Calculated properties

Calculations on Ti2Nb3Ru5 [P4/mmm] (+3% shear strain between [001] and [110]) with HSE06 yield a calculated band gap of 0.00 eV.
With PET-OMAD-S (machine-learned potential), we obtain for Sc₅PdIn₄ [P4/mmm] a shear modulus (Hill average) of 34.47 GPa, a Young's modulus (Hill average) of 89.59 GPa, an elastic constant C11 of 111.4 GPa, an elastic constant C12 of 44.61 GPa, an elastic constant C13 of 66.43 GPa and an elastic constant C33 of 92.89 GPa.
Calculations on Pt₅Cu [P6̄m2] with WC yield a density of states within about 0.2 eV of the Fermi level of 1.321 states/eV per atom.
With PBEsol, we obtain for LaCo₂Ga [P6₃/mmc] a volume of 17.8 Å³/atom.
With PBEsol, we obtain for C15 UAl₂ (+0.8% [001] uniaxial strain) a volume of 18.5 Å³/atom.
In the lab, Ti3Ni4 (R-3) shows a volume of 13.03 Å³/atom (293 K, diffraction). Calculations on Ti₃Ni₄ [I4/mmm] with r2SCAN yield a volume of 13.0 Å³/atom.
With r²SCAN+rVV10, we obtain for La4NiO8 [Cmmm] a volume of 13.6 Å³/atom.
Calculations on Ti3Ru2Ir [I4/mmm] with PBEsol yield a volume of 14.2 Å³/atom.
With PBEsol, we obtain for Sc4PdNi3 [R-3m] a volume of 15.8 Å³/atom.
Calculations on Mn₂GeCl₆ [P3̄1m] with LDA yield a volume of 21.7 Å³/atom.
Calculations on ScPS₄ [P1̄] ((001)-plane biaxial strain: -0.75%) with r²SCAN+D3(BJ) yield a lattice constant a of 6.141 Å, a lattice constant b of 6.385 Å, a lattice constant c of 6.676 Å, a density of 2.625 g/cm³, a mean distance to the nearest neighbour of 2.114 Å and a shortest distance from P to its first shell of neighbours of 1.995 Å.
Calculations on MgAu8 [I4/mmm] with MACE-MPA-0 (machine-learned potential) yield a bulk modulus of 122 GPa.
With mTASK, we obtain for ZrCrSi₄C₆ [Pmm2] a density of states within about 0.4 eV of the Fermi level of 0.106 states/eV per atom, a spin polarisation near the Fermi level of 79.36 % and a largest spin moment on one atom of 2.265 μB.
Calculations on NaLi₂Rh₃Te₆ [R3̄] with TASK yield a hole mass (harmonic mean over directions) of 0.588 m_e.
Calculations on Ta₂W₉Mo [P3̄m1] ((112̄0)-plane biaxial strain: -0.8%) with r2SCAN yield a volume of 16.1 Å³/atom.
In experiments on unstrained CuGaO2 (Pna21), the band gap is 1.47 eV (powder, diffuse reflectance absorption edge). With HSE06, we obtain for CuGaO2 [Pna21] (-2.4% biaxial strain in the (010) plane, other dimensions held) (remark: doubtful) a calculated band gap of 1.04 eV.